Calculated properties

rocksalt-structured AlN with 12.5% of its cation sites taken by Mg and 4.17% by W, fully relaxed Al40Mg6W2N48 supercell, one special quasi-random structure; DFT-r2SCAN (remark: not checked against measurements); cell parameter a 4.093 Å
rock salt Al0.67Sc0.33N with Ti on 8.33% of the cation sites and C on 8.33% of the anion sites, stress-free, one quasi-random Al28Sc16Ti4C4N44 cell; DFT-r2SCAN (remark: not checked against measurements); cell parameter a 4.249 Å
zinc blende ZnS with Mg on 8.33% of the cation sites, stress-free, one quasi-random Zn44Mg4S48 cell; DFT-PBEsol (remark: not checked against measurements); cell parameter a 5.381 Å
rock-salt CaO supercell with 2 of its 16 Ca atoms replaced by Be, unstressed P-1 structure, one quasi-random configuration, a ≤ b ≤ c in pseudocubic notation; r²SCAN+rVV10 (remark: not checked against measurements); lattice parameter along the a axis 4.740 Å; lattice constant b 4.747 Å; c-axis lattice constant 4.760 Å; cell volume per formula unit 26.74 Å^3; maximum lattice angle deviation from 90° 2.0 deg
rutile TiO2 with 1 Dy for Ti and 1 F for O in 16 formula units, lowest arrangement found, stress-free, space group Cm, the ideal rutile cell's axes a ≤ b; r²SCAN+rVV10 (remark: not checked against measurements; the rutile cell can't hold a distortion that may lower it); lattice parameter along the a axis 4.617 Å; lattice constant b 4.618 Å; c-axis lattice constant 2.998 Å; cell volume per formula unit 31.95 Å^3; maximum lattice angle deviation from 90° 1.2 deg
rocksalt-structured GaN with 4.17% of its cation sites taken by Mg and 4.17% by Sn, fully relaxed Ga44Mg2Sn2N48 supercell, one special quasi-random structure; r²SCAN+rVV10 (remark: not checked against measurements); cell parameter a 4.232 Å
(Si, C)-codoped zb-Al0.67Sc0.33N (Si on 8.33% of cation sites, C on 8.33% of anion sites), fully relaxed Al28Sc16Si4C4N44 supercell, one special quasi-random structure; DFT-r2SCAN (remark: not checked against measurements); cell parameter a 4.535 Å
ZB GaN containing 8.33% chromium (cation basis), fully relaxed Ga44Cr4N48 supercell, one special quasi-random structure; DFT-r2SCAN (remark: not checked against measurements); cell parameter a 4.503 Å
AlN in the NaCl (B1) structure containing 25% dysprosium on the metal sites, fully relaxed Al36Dy12N48 supercell, one special quasi-random structure; DFT-r2SCAN (remark: not checked against measurements); cell parameter a 4.370 Å
Mo3 Si1 (Pm-3n), isostructural with Cr3Si; RPBE; unit-cell edge length a 4.927 Å [measured: a = 4.89 Å]
B-doped rutile TiO2 (3 B on Ti sites and 1 on interstitial sites per 16 f.u.), minimum-energy configuration among those examined, no residual stress, sp. gr. P1, rutile parent-cell axes (a ≤ b); DFT-PBEsol (remark: not checked against measurements; the rutile cell can't hold a distortion that may lower it); lattice parameter along the a axis 4.617 Å; lattice constant b 4.677 Å; c-axis lattice constant 2.862 Å; cell volume per formula unit 30.90 Å^3; maximum lattice angle deviation from 90° 0.3 deg
Cd-doped wurtzite ZnO with Cd on 8.33% of cation sites, (0001) film, equibiaxial strain 0%, one SQS realization, cell contents Zn44Cd4O48; DFT-r2SCAN (remark: not checked against measurements); cell parameter a 3.267 Å; c-axis lattice parameter 5.250 Å
alpha-MoB; DFT-PBEsol; unit-cell edge length a 3.1027 Å; c-axis lattice parameter 16.8818 Å [measured: a = 3.1, c = 16.97 Å (tetragonal)]
perovskite BaTiO3:C (1 C_Ti per 8 f.u.), fully optimized at 0 GPa, space group R3m, pseudocubic axes chosen so that a ≤ b ≤ c; r²SCAN+rVV10 (remark: not checked against measurements; functionals give different forms of the perovskite cell); lattice parameter along the a axis 4.020 Å; lattice constant b 4.020 Å; c-axis lattice constant 4.020 Å; cell volume per formula unit 64.94 Å^3; mean interoctahedral B–X–B bond angle 167.5 deg; maximum lattice angle deviation from 90° 0.7 deg
(Hf, C)-codoped zb-Al0.67Sc0.33N (Hf on 2.08% of cation sites, C on 2.08% of anion sites), fully relaxed Al31Sc16HfCN47 supercell, one special quasi-random structure; DFT-PBEsol (remark: not checked against measurements); cell parameter a 4.548 Å
layered hexagonal ZnO doped with 25 cat% Be, held flat, Zn36Be12O48 SQS supercell, one configuration, coherent with wurtzite (0001) at -1% biaxial strain; DFT (LDA) (remark: not checked against measurements); cell parameter a 3.024 Å; c-axis lattice parameter 5.149 Å
sphalerite-type ZnO with Li and Sc occupying 4.17% and 4.17% of the cation sublattice, respectively, fully relaxed Zn44Li2Sc2O48 supercell, one special quasi-random structure; DFT (LDA) (remark: not checked against measurements); cell parameter a 4.495 Å
Ca5Sn4O13 (Ruddlesden-Popper), Cmc2_1 (No. 36), relaxed to zero stress, a ≤ b along the ideal RP parent axes; DFT-PBEsol; lattice parameter along the a axis 3.973 Å; lattice constant b 3.973 Å; c-axis lattice constant 35.368 Å; cell volume per formula unit 278.93 Å^3
rocksalt-structured AlN with 4.17% of its cation sites taken by Zn and 4.17% by Sn, fully relaxed Al44Zn2Sn2N48 supercell, one special quasi-random structure; DFT-PBEsol (remark: not checked against measurements); cell parameter a 4.087 Å
rocksalt-structured AlN with 4.17% of its cation sites taken by In and 4.17% by Lu, fully relaxed Al44In2Lu2N48 supercell, one special quasi-random structure; DFT-r2SCAN (remark: not checked against measurements); cell parameter a 4.111 Å
perovskite CaTiO3 with 1 W for Ti and 1 Ca vacancy in 8 formula units, lowest arrangement found, stress-free, space group P1, pseudocubic axes a ≤ b ≤ c; DFT (LDA) (remark: not checked against measurements); lattice parameter along the a axis 3.765 Å; lattice constant b 3.772 Å; c-axis lattice constant 3.772 Å; cell volume per formula unit 53.55 Å^3
rocksalt-structured AlN with 4.17% of its cation sites taken by B and 4.17% by Lu, fully relaxed Al44B2Lu2N48 supercell, one special quasi-random structure; DFT-PBEsol (remark: not checked against measurements); cell parameter a 4.090 Å
sphalerite-type AlN with Be and Zr occupying 16.7% and 16.7% of the cation sublattice, respectively, fully relaxed Al32Be8Zr8N48 supercell, one special quasi-random structure; DFT (LDA) (remark: not checked against measurements); cell parameter a 4.380 Å
rocksalt-structured Al0.75Sc0.25N with 4.17% of its cation sites taken by Zn and 4.17% by Si, fully relaxed Al32Sc12Si2Zn2N48 supercell, one special quasi-random structure; r²SCAN+rVV10 (remark: not checked against measurements); cell parameter a 4.173 Å
Mg-Hf co-doped h-BN-like Al0.75Sc0.25N (8.33% Mg, 8.33% Hf of cation sites), constrained to be planar, fully relaxed Al28Sc12Hf4Mg4N48 supercell, one special quasi-random structure; DFT (LDA) (remark: not checked against measurements); cell parameter a 3.433 Å; c-axis lattice parameter 4.271 Å
rock salt ZnO with Se on 2.08% of the anion sites, Zn48O47Se periodic cell, no epitaxial constraint, relaxed lattice; DFT (LDA) (remark: not checked against measurements); cell parameter a 4.239 Å
zinc blende AlN with Be on 16.7% of the cation sites and Sn on 16.7% of the cation sites, stress-free, one quasi-random Al32Be8Sn8N48 cell; r²SCAN+rVV10 (remark: not checked against measurements); cell parameter a 4.399 Å
zinc blende Al0.67Sc0.33N with Zn on 4.17% of the cation sites and Hf on 4.17% of the cation sites, stress-free, one quasi-random Al28Sc16Hf2Zn2N48 cell; DFT (LDA) (remark: not checked against measurements); cell parameter a 4.524 Å
sphalerite-type ZnO with Li and Ga occupying 25% and 25% of the cation sublattice, respectively, fully relaxed Zn24Li12Ga12O48 supercell, one special quasi-random structure; r²SCAN+rVV10 (remark: not checked against measurements); cell parameter a 4.477 Å
Al- and V-codoped o-Hf0.5Zr0.5O2 (Pca2₁), Al at 9.38% and V at 9.38% of the cation sublattice, fully relaxed Hf13Zr13Al3V3O64 supercell, one special quasi-random structure; DFT-PBEsol (remark: not checked against measurements); cell parameter a 5.264 Å; b 4.968 Å; c-axis lattice parameter 5.026 Å
layered hexagonal (held flat) ZnO with Be on 8.33% of the cation sites, clamped to the wurtzite phase's (0001) plane at -2% biaxial strain, one quasi-random Zn44Be4O48 cell; DFT (LDA) (remark: not checked against measurements); cell parameter a 3.079 Å; c-axis lattice parameter 5.333 Å
vacancy-compensated Sr-doped Pca2₁ Hf0.5Zr0.5O2, Sr on 6.25% of cation sites and vacancies on 3.12% of O sites, (001) film, equibiaxial strain +2%, one SQS realization, cell contents Hf15Zr15Sr2O62; DFT-r2SCAN (remark: not checked against measurements); cell parameter a 5.396 Å; b 5.159 Å; c-axis lattice parameter 5.072 Å